Task: estimate the PBE result for the L12 NiAu3(111) surface (#221) (4.6-Å-thick slab).
Answer: computed band gap 0.0 eV

Q: What does HSE06@PBE give for triclinic Al2Ga2InYN6 (#1)?
A: The computed band gap is 3.1 eV.

Task: estimate the HSE06@PBE result for an isolated sheet of trigonal ordered InTe0.5Se0.5 (#156) (2-layer).
Answer: computed band gap 1.4 eV

Q: What does LDA (VWN) give for orthorhombic ordered PtGe0.5Si0.5 (#51)?
A: The computed band gap is 0.0 eV.

Q: What does mBJ give for orthorhombic Hf2AlRbS4O2 (#65)?
A: The computed band gap is 1.4 eV.

Task: estimate the HSE03 result for tetragonal ordered Hf0.5Ti0.5O2 (#119).
Answer: computed band gap 3.4 eV
Experimentally, Hf0.5Ti0.5O2 (orthorhombic, Pbcn) has an optical gap of 3.42 eV (film, annealed, indirect allowed transition, XPS Hf:Ti 0.38:0.62, optical absorption).

Task: estimate the LDA result for an isolated sheet of orthorhombic Sb2Se3 (#62) (1-layer).
Answer: computed band gap 0.7 eV
Measurements on bulk Sb2Se3 (Pnma) find a band gap of 1.2 eV (300 K).

Q: What does PBE+D3 give for monoclinic BaSeS (#9)?
A: The computed band gap is 1.0 eV.

Task: estimate the PBE result for CaNiPI (R3m).
Answer: computed band gap 0.0 eV

Task: estimate the PBE result for triclinic ordered Mg0.5Zn0.5Ge0.5Si0.5N2 (#1).
Answer: computed band gap 3.0 eV

Q: What does PBE+D3(BJ) give for an isolated sheet of 6H-CdI2 (#156) (2-layer)?
A: The computed band gap is 2.3 eV.
Measurements on bulk CdI2 (phase not stated) find a band gap of 3.5 eV.

Q: What does PBE+D3(BJ) give for an isolated sheet of rhombohedral ordered InSe0.5S0.5 (#160) (4-layer)?
A: The computed band gap is 0.8 eV.

Q: What does HSE06@PBE give for AlIn3P4 (P-43m)?
A: The computed band gap is 2.0 eV.
Experimentally, AlIn3P4 (alloy, P63mc) has a band gap of 2.05 eV (nanostructure, 300 K, cathodoluminescence).

Task: estimate the HSE06@PBE result for a (100)-oriented slab of ZrO2 (t ≈ 10 Å, outermost O atoms replaced with S).
Answer: computed band gap 2.5 eV

Task: estimate the PBE0@PBE result for the (010) surface of GaAl3As3Sb (Cm) (10.2 Å film).
Answer: computed band gap 1.8 eV

Task: estimate the SCAN result for monoclinic AlBN2 (#8).
Answer: computed band gap 2.7 eV